With r²SCAN, we obtain for Sr2S3 (space group I41md) a formation energy per atom of -1.87 eV per atom.
With LDA, we obtain for IrIn2 (space group Fddd) a DOS near E_F (about ±0.4 eV) of 0.550 states/eV per atom.
Calculations on the LaB₆(110) surface (space group Pm3̄m, cubic) (11.7 Å film) with GGA-PBEsol yield a work function of 5.00 eV. In experiments on it, the work function is 2.5 eV (single crystal, (110) face).
Calculations on SnSi₂Ge₃ (space group P3m1, trigonal) with GGA-PBE (remark: doubtful) yield a DOS near E_F (about ±0.2 eV) of 0.038 states/eV per atom.
Calculations on the point defect v_{Zr}⁰ in ordered Hf₀.₆Zr₀.₄N (space group C2/m, monoclinic) (30-atom cell, from the pure elements) with r²SCAN+rVV10 (remark: doubtful: it includes the strain energy of another functional's geometry) yield a formation energy E_f of 2.84 eV.
With GGA-PBE, we obtain for the point defect v_{Si}⁰ (site 4 of 5) in ordered Ge₀.₃₇₅Si₀.₆₂₅ (space group Cm, monoclinic) (32-atom cell, Ge-rich) a formation energy E_f of 2.89 eV.
With GGA-PBE, we obtain for CuFe (space group R3̄m, rhombohedral) a DOS near E_F (about ±0.2 eV) of 0.805 states/eV per atom, an average Fermi velocity of 3.929 10⁵ m/s, a spin polarisation near the Fermi level of -50.98 % and a largest atomic spin magnetic moment of 2.497 μB. When Fe0.5Cu0.5 (alloy, Fm-3m) is measured, the ordered moment is 2.35 μB (for Fe, low-temperature saturation magnetization).
With r²SCAN, we obtain for the point defect Si_{P} (next to 3 Al and 1 Ga) in Ga₂AlP₃ (space group P6₃mc, hexagonal) (1 in 18) (remark: doubtful: it includes the strain energy of another functional's geometry) an energy of substitution of 2.71 eV.